First-principles data

tetragonal Co₂Ni₃Si₁₀ in I4/mmm, #139 by DFT-HSE06 (remark: doubtful: it includes the strain energy of another functional's geometry) → E_form -0.4 eV per atom
monoclinic Ca₆SSe₃Te₂ in C2/m, #12 by DFT-PBEsol → E_form -1.9 eV per atom
orthorhombic NiCo₂Si₂ in Pmma, #51 by mBEEF (remark: doubtful: it includes the strain energy of another functional's geometry) → E_form -0.4 eV per atom
Pt₃S₂Te₂Se₂, two-dimensional crystal by DFT (LDA) (remark: doubtful: it includes the strain energy of another functional's geometry) → E_form -0.3 eV per atom
monoclinic Ta₂TeSe₂ in Pm, #6 by SOGGA (remark: doubtful: it includes the strain energy of another functional's geometry) → E_form -0.6 eV per atom
monoclinic ZrICl in C2/m, #12 by SCAN+rVV10 (remark: doubtful: it includes the strain energy of another functional's geometry) → E_form -1.6 eV per atom
orthorhombic Pd₂S₃ in Pmmn, #59 by r²SCAN+D3(BJ) → E_form -0.4 eV per atom
cubic IrRhZnIn in P4̄3m, #215 by DFT-r2SCAN → E_form -0.3 eV per atom
rhombohedral NbPo₂H in R3m, #160, two-dimensional crystal, 1 layer by rev-vdW-DF2 → E_form -0.2 eV per atom
Ir2CoAl4 in R-3m by BEEF-vdW → E_form -0.7 eV per atom
AcHO2 in P21/m by DFT-HSE06 → E_form -2.6 eV per atom
monoclinic Ba₂YInAg₂S₂Se₄ in C2/m, #12 by DFT-r2SCAN → E_form -1.5 eV per atom
tetragonal Y₂AgSn in P4/mmm, #123 by DFT-HSE06 → E_form -0.6 eV per atom
monoclinic LaYO₄ in Cm, #8 by DFT (LDA) (remark: doubtful: it includes the strain energy of another functional's geometry) → E_form -3.3 eV per atom
CuSbS in Pnma by r²SCAN+D3(BJ) → E_form -0.2 eV per atom
D023 ZrAl₃ by DFT (LDA) (remark: doubtful: it includes the strain energy of another functional's geometry) → E_form -0.5 eV per atom [observed: formation enthalpy -206 kJ/mol (at 298 K, by solution calorimetry)]
tetragonal Sc₅RuAl₄ in P4/mmm, #123 by DFT-PBEsol → E_form -0.5 eV per atom
orthorhombic CaSc₂O₄ in Cmcm, #63 by DFT-PBEsol → E_form -3.5 eV per atom
monoclinic AgCNS by AM05 (remark: doubtful: it includes the strain energy of another functional's geometry) → E_form 0.3 eV per atom [observed: formation enthalpy 87.91 kJ/mol]
orthorhombic Mn₃FeC₄ in Pmm2, #25 by DFT (LDA) (remark: doubtful: it includes the strain energy of another functional's geometry) → E_form 0.3 eV per atom
tetragonal LaCu₂GaGe in P4/nmm, #129 by r²SCAN+SOC (remark: doubtful: it includes the strain energy of another functional's geometry) → E_form -0.6 eV per atom
monoclinic Cu₂CdGeSSe₃ in Cm, #8 by DFT-PBEsol → E_form -0.3 eV per atom
triclinic LaNiCu₂ in P1̄, #2 by MACE-MPA-0 (machine-learned potential) (remark: doubtful: it relaxed to a cell whose proportions differ from the given one's by over 8%) → E_form -0.2 eV per atom
monoclinic VPt₂S₄Te₂ in C2/m, #12, two-dimensional crystal, 1 layer by HSE06+D3(BJ) (remark: doubtful: it includes the strain energy of another functional's geometry) → E_form -0.4 eV per atom
monoclinic SnGe₅Si₅C in Cm, #8 by DFT-PBEsol → E_form 0.3 eV per atom
monoclinic Fe₂CoPt₃ in P2/m, #10 by DFT-PBEsol → E_form -0.2 eV per atom
rhombohedral InGa₃AsSb₃ in R3m, #160 by DFT-r2SCAN → E_form -0.2 eV per atom
tetragonal ZrTi₃Pt₄Pd₈ in I4/mmm, #139 by MS-B86bl (remark: doubtful: it includes the strain energy of another functional's geometry) → E_form -0.8 eV per atom
tetragonal TaNi₄P₂ in P4₂/mnm, #136 by GAM (remark: doubtful: it includes the strain energy of another functional's geometry) → E_form -0.6 eV per atom
rhombohedral GeP in R3m, #160 by PBEsol+D3 (remark: doubtful: it includes the strain energy of another functional's geometry) → E_form 0.0 eV per atom [observed: GeP (C2/m): formation enthalpy -21 kJ/mol (298.15 K)]
SrLa3Ag2Zn2 in Cm by PET-MAD-S 1.6 (machine-learned potential) → E_form -0.3 eV per atom
tetragonal GaAl₄As₅ in I4̄m2, #119 by DFT-HSE06 → E_form -0.6 eV per atom